α-quartz germanium dioxide (No. 152); rigid-ion Morse (force field); cell volume per atom: 16.6 Å^3/atom [measured: volume = 13.54 Å³/atom (298 K, diffraction)]
cubic PbCdAg2 (No. 225); PBE; cell volume per atom: 22.5 Å^3/atom
rhombohedral ordered In0.5Ga0.25Al0.25Sb (No. 160), -1.5% uniaxial strain along [11-20]; PET-MAD-S 1.6 (machine-learned potential); cell volume per atom: 31.8 Å^3/atom
BiGa2AlN4 (Pm); PBEsol; cell volume per atom: 13.2 Å^3/atom
trigonal SnGe4Si (No. 156); GFN1-xTB (tight binding); cell volume per atom: 25.1 Å^3/atom
monoclinic W6Nb (No. 12), +2% biaxial strain in the (001) plane; GFN1-xTB (tight binding); cell volume per atom: 17.2 Å^3/atom
Pb2ZrTiO6 (I4/m), +1% biaxial strain in the (110) plane; PET-OMat-S (machine-learned potential); cell volume per atom: 13.6 Å^3/atom
tetragonal zinc sulfate (ZnSO4) (No. 82); MACE-MPA-0 (machine-learned potential); cell volume per atom: 16.2 Å^3/atom [measured: ZnSO4 (Pnma): volume = 11.48 Å³/atom (diffraction)]
orthorhombic ordered Ge0.5Si0.5O2 (No. 65), at 2 GPa; SevenNet-l3i5 (machine-learned potential); cell volume per atom: 8.7 Å^3/atom
BaHfCCl (R3m); PET-MAD-S 1.6 (machine-learned potential); cell volume per atom: 20.6 Å^3/atom
alpha-quartz SiO2 (P3121), -2% uniaxial strain along [0001]; PBEsol; cell volume per atom: 12.7 Å^3/atom [measured: unstrained SiO2 (P3221): volume = 12.56 Å³/atom (diffraction)]
rhombohedral Ag4SrAsSb (No. 160), -0.8% uniaxial strain along [0001]; PET-OMAD-S (machine-learned potential); cell volume per atom: 21.1 Å^3/atom
trigonal ordered Mg0.25Cd0.25Zn0.5O (No. 156), +0.75% biaxial strain in the (11-20) plane; PBE; cell volume per atom: 13.5 Å^3/atom
orthorhombic Sn3S2Se (No. 71); PBEsol; cell volume per atom: 24.5 Å^3/atom
silicon-II; MACE-MPA-0 (machine-learned potential); cell volume per atom: 15.2 Å^3/atom [measured: Si (Fd-3m): volume = 20.02 Å³/atom (298 K, diffraction)]
ilmenite-type MgSnO3 (R-3); PBE+D3(BJ); cell volume per atom: 11.7 Å^3/atom